First-principles data

Task: estimate the HSE06 result for rhombohedral Cl4 H1 K5 (space group R-3m).
Answer: computed band gap 4.50 eV

Q: What does HSE06 give for orthorhombic As2 Ga3 P1 (space group Immm)?
A: The computed band gap is 0.00 eV.

Q: What does r²SCAN give for hexagonal La2PdSb2 (lanthanum palladium antimonide) (space group P6_3/mmc) (at 1.5 GPa)?
A: The computed band gap is 0.00 eV.

Task: estimate the r²SCAN result for orthorhombic Hg1 Mg2 S2 Te1 (space group Cmc2_1).
Answer: computed band gap 2.02 eV

Task: estimate the revTPSS result for bixbyite In2O3 (space group Ia-3).
Answer: computed band gap 1.09 eV
As measured, In2O3 (Ia-3) has a band gap of 2.7 eV.

Q: What does optPBE-vdW give for orthorhombic Pt-Ni compound PtNi (space group Pmmn) (uniaxial strain ∥ [001]: +2%)?
A: The computed band gap is 0.00 eV.
Experimentally, unstrained Pt0.5Ni0.5 (alloy, disordered fcc, Fm-3m) has a band gap of 0 eV (a metal, no gap).

Q: What does PBEsol+DMFT give for CrPt2In (space group P4/mmm) (+1.2% biaxial strain in the (001) plane)?
A: The computed band gap is 0.00 eV.

Q: What does HSE06 give for triclinic Ag3 Cu3 P2 S8 (space group P1)?
A: The computed band gap is 2.48 eV.
As measured, Ag1.5Cu1.5PS4 (alloy, Pmn21) has a band gap of 2.37 eV (diffuse reflectance).

Task: estimate the HSE06 result for tetragonal Eu-In-Bi compound Eu2InBi5 (space group I4/mmm) (remark: not the ground state).
Answer: computed band gap 0.00 eV

Q: What does LAK give for FeCo2Ga (space group Fm-3m) (at 6 GPa)?
A: The computed band gap is 0.00 eV.
Measurements on FeCo2Ga (Fm-3m) at ambient pressure find a band gap of 0 eV (metallic, no gap).

Task: estimate the HSE06 result for tetragonal Hg1 Pb1 Se1 Te1 (space group P4mm).
Answer: computed band gap 0.00 eV

Task: estimate the HSE06 result for trigonal C5 Mo1 Si2 Ti2 (space group P3m1).
Answer: computed band gap 0.00 eV

Task: estimate the BEEF-vdW result for trigonal Ni-In-Sn compound Ni4In3Sn3 (space group P3m1).
Answer: computed band gap 0.00 eV

Q: What does AM05 give for tetragonal ZrNi2As2 (zirconium nickel arsenide) (space group I4/mmm)?
A: The computed band gap is 0.00 eV.

Task: estimate the HISS result for orthorhombic Ti-V-Mo compound TiV4Mo (space group Cmmm).
Answer: computed band gap 0.00 eV

Q: What does r²SCAN give for V3B4 (space group Immm) (+3% uniaxial strain along [001])?
A: The computed band gap is 0.00 eV.

Task: estimate the r2SCAN+D3(BJ) result for monoclinic C3H3IN2O3 (space group P2_1/m) (at 4.5 GPa).
Answer: computed band gap 2.48 eV

Task: estimate the LDA (VWN) result for Ni4AuSn (space group C2/m).
Answer: computed band gap 0.00 eV

Q: What does HSE06 give for La2CdO4 (space group Cmce)?
A: The computed band gap is 3.27 eV.

Q: What does HSE06 give for orthorhombic As1 Ga2 Sb1 (space group Aem2)?
A: The computed band gap is 0.89 eV.
When GaAs0.5Sb0.5 (alloy, F-43m) is measured, the band gap is 0.81 eV.

Task: estimate the GAM result for Hg7S2Te5 (space group R3m).
Answer: computed band gap 0.00 eV

Q: What does rev-vdW-DF2 give for trigonal Se6 Te1 V2 (space group P-31m) (in the Sn2TeSe6 lattice)?
A: The computed band gap is 0.00 eV.

Task: estimate the HSEsol result for orthorhombic Sr2Cu2O5 (strontium copper oxide) (space group Pbam) (under uniaxial strain of +2.4% in the [100] direction, other dimensions fixed) (remark: doubtful).
Answer: computed band gap 0.46 eV

Task: estimate the PBE0 result for orthorhombic BaScAlO4 (barium scandium aluminum oxide) (space group Imma).
Answer: computed band gap 4.70 eV